compound; space group; case; functional; remark; result; expt.
WSSe; P-3m1; sheet, 1 layer; DFT-PBE; doubtful; ionization energy 5.6 eV; -
trigonal SiC2(10-11) surface; P-3m1; thickness t = 11.9 Å; MEAM (force field); -; surface energy 3.0 J/m²; -
monoclinic H4CoO2Cl2; C2/m; Co-site Ni, 1 out of 4; WC; doubtful: it includes the strain energy of another functional's geometry; substitution energy -0.1 eV; -
hexagonal Zr12MnNiTe4; P-62m; -; DFT-PBEsol; doubtful: it includes the strain energy of another functional's geometry; energy of mixing from Zr6MnTe2 and Zr6NiTe2 in the P-62m structure -8.290 meV/atom; -
In2AlAs3; I-4m2; (100) surface, 8.4 Å film; PET-OMat-S (machine-learned potential); -; surface energy 0.5 J/m²; -
Pd; Fm-3m; (111) surface, 11.2 Å film; EAM (force field); -; surface energy 1.2 J/m²; Pd (fcc, Fm-3m): mean surface energy = 2.1 J/m²
orthorhombic Cs2CuNbSe4; Fddd; -; MACE-MPA-0 (machine-learned potential); -; volume 36 Å³ per atom; volume = 33.39 Å³/atom (293 K, diffraction)
monoclinic Co2AgCu4; C2/m; -; DFT-PBE; -; "density of states within about 0.2 eV of the Fermi level 0.793 states/eV per atom; spin polarisation near the Fermi level -63.50 %; largest spin moment on one atom 1.669 μB"; -
ZrTi3Si3Ge; Pm; under +2.4% of biaxial strain in the (001) plane (on the ordered crystal's own axes); revPBE; -; density of states within about 0.4 eV of the Fermi level 0.452 states/eV per atom; -
monoclinic HfTi2NiSi4; Pm; -; DFT-r2SCAN; -; volume 15 Å³ per atom; -
tetragonal CsAg2In2As3; P-4m2; biaxially strained by -0.75% in the (001) plane; DFT-PBEsol; -; calculated gap between filled and empty levels 0.000 eV; -
trigonal Mg3SSe2(11-20) surface; P3m1; thickness t = 6.2 Å; rSCAN; -; electron affinity 3.0 eV; -
CuCrS2; R3m; neutral H interstitial, 28-atom cell, from the pure elements; DFT-r2SCAN; -; formation energy 1.0 eV; -
α-GeSe; -; isolated sheet, layer count 4; DFT (LDA); -; calculated smallest direct gap 0.523 eV; GeSe (Pnma): smallest direct gap = 1.52 eV (nanostructure, 4 layers, diffuse reflectance)
tetragonal SrSnP; P4/nmm; neutral P vacancy, 24-site supercell; DFT-PBEsol; doubtful: the average over energy may be far from the value at the Fermi level itself, and can even change the other way; density of states within about 0.4 eV of the Fermi level 0.248 states/eV per atom; -
tetragonal YSc2InN4; I-4m2; neutral Y-on-Sc antisite (site 2 of 2), biaxial ε∥ = +2.25% on (001), 32 atoms/cell; DFT-PBEsol; -; "mean outward shift of the defect site's first shell of neighbours 0.061 Å; largest shift of a host atom 0.081 Å"; -